First-principles data

When unstrained Li (R-3m) is measured, the band gap is 0 eV (a metal, no gap).
Q: What does r²SCAN give for 9R Li (R-3m) (+1% uniaxial strain along [0001])?
A: The calculated bandgap is 0.00 eV.

Q: What does GW (G0W0@PBE) give for InBNP (P-6m2)?
A: The calculated bandgap is 0.80 eV.